First-principles data

- NiAl2In intermetallic (P2/m), -1.2% (001) biaxial strain: DFT (PBE) a-axis lattice constant 5.226 Å, cell parameter along the b axis 3.003 Å, unit cell dimension c 8.694 Å, mass density 5.649 g/cm^3, average nearest-neighbor distance 2.635 Å, shortest center-to-vertex distance in the In coordination polyhedron 2.606 Å
- AuCu3Sn4 intermetallic (C2/m), -0.8% (001) biaxial strain: DFT (r2SCAN) average volume per atom 19.5 Å³/atom
- RbCdScN2 (rubidium cadmium scandium nitride) (P-4m2): DFT (r2SCAN) electron effective mass m* 0.27 m₀
- spinel cadmium chromium sulfide, in the ferromagnetic phase: DFT (PBE) largest single-site spin moment (m_max) 3.091 μB [measured: CdCr2S4 (normal cubic spinel, Fd-3m): ordered moment = 3 μB (single crystal, for Cr, 2 K, SQUID magnetometry)]
- SnZnSe2 (tin zinc selenide), 2D slab, with the lattice vectors of SnZnS2: PBEsol+D3(BJ) (remark: doubtful) EA 3.89 eV
- HfZrO4 (Pmmn): TPSS computed band gap 4.41 eV
- TiRu3O8 (P2/m), -1% biaxial strain in the (001) plane: r2SCAN+D3(BJ) density of electronic states g(E) within roughly 0.4 eV on either side of the Fermi level 0.549 states/eV per atom
- HfZr2S6 (hafnium zirconium sulfide), 2D slab, +3% in-plane uniaxial strain perpendicular to the shortest lattice vector, other dimensions fixed: DFT (LDA) ionization potential (IP) 6.54 eV
- Ge2Sc2S2Te3 (Cm), at 3 GPa: DFT (PBE) average volume per atom 24.8 Å³/atom
- Mo2S3Te (P3m1), -4.5% (0001) biaxial strain, out-of-plane dimension fixed: HSE06@PBE computed min. direct gap 1.506 eV
- rammelsbergite (NiAs2) (Pnnm): DFT (PBEsol) (remark: without LO-TO splitting) highest phonon wavenumber at q = 0 (without LO–TO splitting) 296 cm-1
- SrAl2SnO6 (R32): RPBE computed min. direct gap 0.763 eV
- YCd3 intermetallic (Fm-3m): DFT (r2SCAN) (remark: without LO-TO splitting) highest phonon wavenumber at q = 0 (without LO–TO splitting) 158 cm-1
- aluminum tantalate (AlTaO4) (Cmc21), uniaxial strain ε = +1.5% along [001]: DFT (LDA) computed band gap 3.39 eV
- ZnTe2O5 (Pbcn): DFT (PBEsol) mass density 5.750 g/cm^3, average nearest-neighbor distance 1.923 Å, a-axis lattice constant 7.263 Å, cell parameter along the b axis 10.72 Å, unit cell dimension c 5.946 Å, average nearest-neighbor distance at the 3-coordinate Te site 1.935 Å
- calcium zirconate (CaZrO3) (P4mm): DFT (PBEsol) formation energy per atom -3.30 eV per atom [measured: CaZrO3 (perovskite, Pnma): formation enthalpy = -1766.9 kJ/mol (298.15 K)]
- sodium thioarsenate (Na3AsS4) (I-43m), with the lattice vectors of Na3SbS4: HSE06@PBE computed min. direct gap 2.804 eV
- scheelite-type lead tungstate (I41/a): DFT (PBEsol) a-axis lattice constant 5.457 Å, unit cell dimension c 11.94 Å, mass density 8.502 g/cm^3, average nearest-neighbor distance 1.925 Å [measured: a = 5.451, c = 12.034 Å (scheelite type), density = 8.3 g/cm³ (scheelite, single crystal)]
- InGaAlN3 (P3m1): PET-MAD-S 1.6 (machine-learned potential) (remark: without LO-TO splitting) highest phonon wavenumber at q = 0 (without LO–TO splitting) 792 cm-1
- TaVS5 (tantalum vanadium sulfide) (I4mm): DFT (LDA) average volume per atom 30.3 Å³/atom
- CuMnO2 (copper manganese oxide) (P-1), pressure: 4.5 GPa: r2SCANh largest single-site spin moment (m_max) 3.735 μB [measured: CuMnO2 (triclinic low-temperature crednerite (C-1 setting), P-1) at ambient pressure: ordered moment = 3.03 μB (for Mn, 4 K, neutron powder diffraction)]
- o-hafnium oxide (Pca21): DFT (PBE) (remark: doubtful: it includes the strain energy of another functional's geometry) energy difference ΔE with respect to the P21/c phase 26.48 meV/atom
- MgCdGa2Al2O8 (Imm2): DFT (r2SCAN) a-axis lattice constant 5.856 Å, cell parameter along the b axis 5.978 Å, unit cell dimension c 8.393 Å, mass density 5.178 g/cm^3, average nearest-neighbor distance 1.951 Å, shortest center-to-vertex distance in the O coordination polyhedron 1.903 Å
- NbMoC2 (niobium molybdenum carbide) (Pmm2), +1% (001) biaxial strain, out-of-plane dimension fixed: SCAN density of electronic states g(E) within roughly 0.2 eV on either side of the Fermi level 0.632 states/eV per atom, average Fermi velocity 3.661 10⁵ m/s, E_strained − E_unstrained 5.674 meV/atom, mean in-plane stress (negative in compression) 7.727 GPa
- Ti3C2Si (P63/mmc), -3% biaxial strain in the (0001) plane: DFT (LDA) density of electronic states g(E) within roughly 0.4 eV on either side of the Fermi level 0.314 states/eV per atom
- Y2Sc4AlN7 (yttrium scandium aluminum nitride) (Imm2), uniaxial strain ε = +2% along [100]: DFT (PBE) first-shell N bond distance (max.) 2.409 Å, mean transverse normal strain -0.370 %
- WMo intermetallic (Cmmm): DFT (PBE) (remark: doubtful) average Fermi velocity 7.988 10⁵ m/s
- Ba2ZrSnO6 (barium zirconium tin oxide) (Fm-3m), pressure: 6 GPa: DFT (PBEsol) electron effective mass m* 0.46 m₀
- In2GaAlO6 (indium gallium aluminum oxide) (P-6m2), -0.75% (0001) biaxial strain: DFT (PBEsol) (remark: doubtful) harmonic mean of the directional hole effective masses 1.975 m₀
- SnCdSeTe (Pm): DFT (LDA) incompressibility 45 GPa
- Be2RuPt intermetallic (P4/mmm): DFT (PBE) density of electronic states g(E) within roughly 0.2 eV on either side of the Fermi level 0.622 states/eV per atom, average Fermi velocity 4.765 10⁵ m/s
- PtSSe (P3m1), P3m1 site ordering, fraction of unlike pairs = 60%: PBE+D3(BJ) density of electronic states g(E) within roughly 0.4 eV on either side of the Fermi level 0.197 states/eV per atom